Calculated properties

| Formula | Space group | Case | Method | Cell volume per atom [Å^3/atom] | observed |
|---|---|---|---|---|---|
| orthorhombic La$_{2}$Co$_{4}$Ge$_{3}$As | Amm2 | - | DFT (r2SCAN) | 17.2 | - |
| tetragonal Pt$_{2}$AuZn$_{3}$ | P4/mmm | under 3 GPa pressure | hybrid DFT (HSE06) | 14.6 | - |
| rhombohedral BeHg$_{3}$Te$_{3}$S | R3m | - | DFT (PBEsol) | 28.5 | - |
| monoclinic Mg$_{2}$Hg$_{2}$S$_{2}$SeTe | Cm | - | r2SCAN+D4+SOC | 27.1 | - |
| orthorhombic YSc$_{2}$InN$_{4}$ | Pmmm | +0.75% (010) biaxial strain | PET-OMat-S (machine-learned potential) | 12.9 | - |
| YScInN3 | Imm2 | -1.5% biaxial strain in the (001) plane | DFT (PBEsol) | 12.5 | - |
| CSe2 | R-3c | - | PET-OMAD-S+D3(BJ) (machine-learned potential) | 24.8 | - |
| tetragonal SrO$_{2}$ (strontium dioxide) | P4$_{2}$/mnm | - | hybrid DFT (HSE06) | 15.2 | SrO2 (I4/mmm): volume 13.76 Å³/atom (diffraction) |